kotoite-type Mn$_3$B$_2$O$_6$ was studied in PBE+U, where its formation energy equals -2.4 eV/atom.

rhombohedral Ge$_3$Si$_7$ (space group R3m) was studied in PET-OMAD-S (machine-learned potential), where its formation energy equals 0.0 eV/atom.

tetragonal HfTiO$_4$ (space group P-4m2) was studied in AM05, where its formation energy equals -3.3 eV/atom. As measured, HfTiO4 (orthorhombic alpha-PbO2 type, disordered, Pbcn) has a formation enthalpy of -2034 kJ/mol (powder, 298 K, oxide-melt solution calorimetry with tabulated oxide enthalpies).

Within DFT-PBE, Ga4PAsSb2 (space group P1) (P1 order with 54% unlike pairs) is found to have a formation energy of -0.2 eV/atom.